* PdSe2Br6 (P-1): optB88-vdW ΔHf -0.50 eV/atom
* C16H22O8 (P-1): r²SCAN+D3(BJ) mean atomic volume 9.0 Å³/atom; vs measured: volume 9.77 Å³/atom (293 K, diffraction)